Ge2SSe3 [Cm], As substituting for Se (site 3 of 3), 5.56% As-doped by DD-RSH-CAM -> calculated largest gap near EF 2.113 eV, calculated E_gap (HOMO-LUMO) 2.113 eV, net μ_spin per cell 1 μ_B, maximum spin magnetic moment on a single atom 0.452 μ_B
Al8PAs7 [R3] by CAM-B3LYP -> calculated largest gap near EF 3.726 eV, calculated E_gap (HOMO-LUMO) 3.726 eV
cubic lanthanum(III) oxide [Ia-3], Mo substituting for La (site 1 of 2), 1 out of 16 by GGA-PBEsol -> calculated largest gap near EF 2.403 eV, calculated E_gap (HOMO-LUMO) 0.581 eV; vs lab value: La2O3 (C-form, Ia-3): optical gap 5.6 eV (film, onset of strong absorption, UV absorption edge)
Bi2CN17 [P1], middle dopant–dopant configuration by r²SCAN+D4 -> calculated largest gap near EF 1.311 eV, calculated E_gap (HOMO-LUMO) 1.311 eV
RuCuAl [F-43m] by HSE06 hybrid DFT -> calculated largest gap near EF 0.209 eV, calculated E_gap (HOMO-LUMO) 0.209 eV
Pb2STe [P-1], neutral Pb vacancy (next to 3 S and 3 Te), 32-atom cell by HSE06 hybrid DFT -> calculated largest gap near EF 1.200 eV, calculated E_gap (HOMO-LUMO) 0.000 eV
PdSnS4 [C2/m], P substituting for S (next to 1 Pd and 2 Sn), 1 in 36 by r²SCAN+D3(BJ) (remark: doubtful: the moment doesn't fit the electron count, so bands are partly filled on this k-mesh) -> calculated largest gap near EF 0.354 eV, calculated E_gap (HOMO-LUMO) 0.000 eV
In2GaAl3Sb6 [P1], neutral Ga-on-In antisite (site 2 of 2), 36-atom supercell by evGW0@PBEsol -> calculated largest gap near EF 0.981 eV, calculated E_gap (HOMO-LUMO) 0.981 eV
Sc5In2AlN8 [C222], neutral missing Sc atom (site 1 of 4), 48-atom supercell by r2SCAN meta-GGA (remark: doubtful: the moment doesn't fit the electron count, so bands are partly filled on this k-mesh) -> calculated largest gap near EF 1.734 eV, calculated E_gap (HOMO-LUMO) 0.000 eV
InAl4PSb4 [I-4], Bi substituting for Sb, 1 in 12 by TASK -> calculated largest gap near EF 1.952 eV, calculated E_gap (HOMO-LUMO) 1.952 eV
Zn4NiP7 [P1], close pair by HSE06 hybrid DFT -> calculated largest gap near EF 0.342 eV, calculated E_gap (HOMO-LUMO) 0.342 eV
Cs2PdH2 [Pnnm] by BLYP -> calculated largest gap near EF 2.010 eV, calculated E_gap (HOMO-LUMO) 2.010 eV
HfAsO4F [C2/m], Cl substituting for O (site 1 of 3), 1 out of 16 by r2SCAN meta-GGA (remark: doubtful) -> calculated largest gap near EF 1.885 eV
ZnGaNO [Pca2_1], Ti substituting for Ga, 1 out of 8 by HSE06 hybrid DFT -> calculated largest gap near EF 2.796 eV, calculated E_gap (HOMO-LUMO) 0.000 eV
InAl3P4 [Cm], neutral In interstitial, 48-atom cell by HSE06 hybrid DFT -> calculated largest gap near EF 1.397 eV, calculated E_gap (HOMO-LUMO) 0.000 eV
ilmenite-type magnesium metagermanate, Te substituting for Mg, 1 out of 8 by r2SCAN meta-GGA (remark: doubtful) -> calculated largest gap near EF 2.167 eV; vs lab value: undoped MgGeO3 (Pbca): optical gap 5.68 eV (polycrystal, 295 K, diffuse reflectance)